| Crystal | Symmetry | Case | measured | Functional | Remark | Average volume per atom [Å³ per atom] |
|---|---|---|---|---|---|---|
| SnPdGd | P6̄2m, no. 189 | - | SnPdGd (Pnma): volume = 22.08 Å³/atom (diffraction) | HSE06 | - | 22.1 |
| CaIn2 | P63/mmc | +4.5% biaxial strain in the (11-20) plane | - | PET-OMat-S (machine-learned potential) | - | 29.5 |
| In₄Lu | P2₁/m, no. 11 | - | - | PBEsol | - | 23.7 |
| cadmium orthosilicate (Cd₂SiO₄) | I4/mmm, no. 139 | - | - | PBEsol | - | 10.5 |
| AlGa₆N₂As₅ | Cm, no. 8 | - | - | HSE06 | - | 18.9 |
| Hf3Mn2Ag | P4/mmm | - | - | r2SCAN | - | 16.9 |
| C6Al2Cl10N2S4 | P-1 | -1% uniaxial strain along [001] | unstrained C6Al2Cl10N2S4 (P-1): volume = 22.63 Å³/atom (293 K, diffraction) | HSE06+D3 | - | 23.1 |
| platinum dibismuthide (PtBi₂) | C2/m, no. 12 | - | PtBi2 (Pa-3): volume = 25.08 Å³/atom (diffraction) | HSE06 | - | 25.7 |
| In₇P₅Sb₂ | R3m, no. 160 | - | - | optB88-vdW | - | 29.5 |
| ordered Y₂S₀.₅Te₂.₅ | C2/m, no. 12 | - | - | r2SCAN | - | 33.2 |
| InZr₄Sc | Cmmm, no. 65 | - | - | PET-MAD-S 1.6 (machine-learned potential) | - | 23.0 |
| SnHgCu₂Te₄ | I4̄2m, no. 121 | biaxial ε∥ = +1.5%, (100) plane | - | r2SCAN | - | 30.6 |
| BiAgPdBaSb | Pma2, no. 28 | at a pressure of 4.5 GPa | - | r2SCAN | - | 25.2 |
| MoTi₄GeSi₂ | Imm2, no. 44 | biaxial ε∥ = -1.2%, (001) plane | - | r2SCAN | - | 14.9 |
| W11Ru | Immm | - | - | r2SCAN | - | 15.8 |
| ZnMg₂S₂Se | Cmc2₁, no. 36 | - | - | r2SCAN | - | 22.7 |
| C₆NH₆Br₃ | P2₁/m, no. 11 | biaxial ε∥ = -3%, (001) plane | unstrained C6NH6Br3 (P21/m): volume = 14.00 Å³/atom (133 K, diffraction) | MACE-MPA-0+D3(BJ) (machine-learned potential) | - | 13.8 |
| TiCo2Al5 | P2/m | - | - | LDA | - | 13.3 |
| TiHf₂S₆ | R3̄, no. 148 | at a pressure of 2 GPa | - | rev-vdW-DF2 | - | 19.9 |
| PtZrSr₂O₆ | I4/m, no. 87 | - | - | HSE06 | - | 13.0 |
| gray arsenic | - | - | volume = 21.52 Å³/atom (299 K, diffraction) | rVV10 | - | 23.8 |
| InGa2Al3As6 | P3m1 | -0.8% uniaxial strain along [11-20] | - | HSE06 | doubtful: the cell may not be fully relaxed | 23.6 |
| LiRu₂Nb | Fm3̄m, no. 225 | - | - | LDA | - | 13.4 |
| Au₇LaO₁₂ | Im3̄, no. 204 | - | - | MACE-MPA-0 (machine-learned potential) | - | 13.0 |